Calculated properties

Q: What does r²SCAN give for cubic AsCl6KRb2 in Fm-3m?
A: The volume is 31.7 Å³ per atom.

Q: What does GGA-PBEsol give for In3GaP4 in P-43m?
A: The volume is 24.0 Å³ per atom.

Q: What does GGA-PBEsol give for rhombohedral AlMo2N3 in R32?
A: The volume is 9.4 Å³ per atom.

Q: What does r²SCAN give for 4H-silicon carbide?
A: The volume is 10.3 Å³ per atom.
In the lab, SiC (R3m) shows a volume of 10.35 Å³/atom (diffraction).

Q: What does PET-MAD-S 1.6 (machine-learned potential) give for Ga5Sb2P2As in Pm?
A: The volume is 24.0 Å³ per atom.

Task: estimate the SCAN result for tetragonal ordered PbSe0.5S0.5 in P4/mmm.
Answer: volume 27.8 Å³ per atom

Q: What does PET-OMat-S (machine-learned potential) give for MnP-type vanadium monosulfide?
A: The volume is 13.6 Å³ per atom.
In experiments on VS (Pnma), the volume is 14.11 Å³/atom (diffraction).

Q: What does GGA-PBEsol give for anti-rutile dititanium nitride?
A: The volume is 12.1 Å³ per atom.
In the lab, it shows a volume of 12.37 Å³/atom (diffraction).

Task: estimate the DFT-LDA result for trigonal F6TiTl2 in P-3m1.
Answer: volume 14.8 Å³ per atom

Q: What does GGA-PBEsol give for CoNiSi in Pnma?
A: The volume is 10.5 Å³ per atom.

Task: estimate the PW91 result for tetragonal ordered InSb0.5As0.5 in P-4m2.
Answer: volume 32.6 Å³ per atom

Q: What does GGA-PBE give for triclinic Al2Ga2GeO10Si in P1?
A: The volume is 12.0 Å³ per atom.

Q: What does MACE-MPA-0 (machine-learned potential) give for rutile vanadium dioxide (remark: doubtful: it relaxed to a cell whose proportions differ from the given one's by over 8%)?
A: The volume is 10.3 Å³ per atom.
Experimentally, VO2 (P42/mnm) has a volume of 9.77 Å³/atom (diffraction).

Task: estimate the GGA-PBE result for ReO3-type molybdenum trioxide in Pm-3m.
Answer: volume 13.9 Å³ per atom
In experiments on MoO3 (Pnma), the volume is 12.69 Å³/atom (diffraction).

Q: What does GGA-PBE give for B1 niobium carbide?
A: The volume is 11.3 Å³ per atom.
In the lab, it shows a volume of 11.16 Å³/atom (diffraction).

Q: What does DFT-LDA give for sphalerite (zinc sulfide)?
A: The volume is 18.7 Å³ per atom.
In the lab, it shows a volume of 19.78 Å³/atom (diffraction).

Task: estimate the PBE+D3(BJ) result for zincblende aluminum arsenide in F-43m.
Answer: volume 23.1 Å³ per atom
Experiment gives it a volume of 22.67 Å³/atom (diffraction).

Q: What does MACE-MPA-0 (machine-learned potential) give for orthorhombic K2SnTe3 in Cmce?
A: The volume is 39.0 Å³ per atom.
As measured, K2SnTe3 (Cmce) has a volume of 36.01 Å³/atom (170 K, diffraction).

Task: estimate the GGA-PBEsol result for GaInO3 in R32.
Answer: volume 11.2 Å³ per atom
Measurements on GaInO3 (P63/mmc) find a volume of 11.42 Å³/atom (diffraction).

Q: What does SevenNet-l3i5 (machine-learned potential) give for MgAl2 in P-3m1?
A: The volume is 18.6 Å³ per atom.

Q: What does DFT-LDA give for tetragonal Al2NiTa in I-4m2?
A: The volume is 14.0 Å³ per atom.

Task: estimate the SevenNet-0 (machine-learned potential) result for monoclinic Ga9Ta2Zr in C2/m.
Answer: volume 16.6 Å³ per atom

Task: estimate the GGA-PBE result for monoclinic CGeSi4 in Cm.
Answer: volume 17.0 Å³ per atom

Task: estimate the SevenNet-0 (machine-learned potential) result for monoclinic CuMgO4Zn2 in Pm.
Answer: volume 12.3 Å³ per atom